Calculations on In2TeS (Pmn21) with GGA-PBEsol yield an atomic volume of 26.9 A^3/atom. With GGA-PBEsol, we obtain for HfZr2NbN4 (hafnium zirconium niobium nitride) (P-6m2) an atomic volume of 11.3 A^3/atom. With PET-OMat-S (machine-learned potential), we obtain for BaSrCa8 (P4/m) an atomic volume of 45.3 A^3/atom. Calculations on tin(IV) oxide (P3_121) with GGA-PBEsol yield an atomic volume of 16.5 A^3/atom. When SnO2 (P42/mnm) is measured, the volume is 11.97 Å³/atom (diffraction).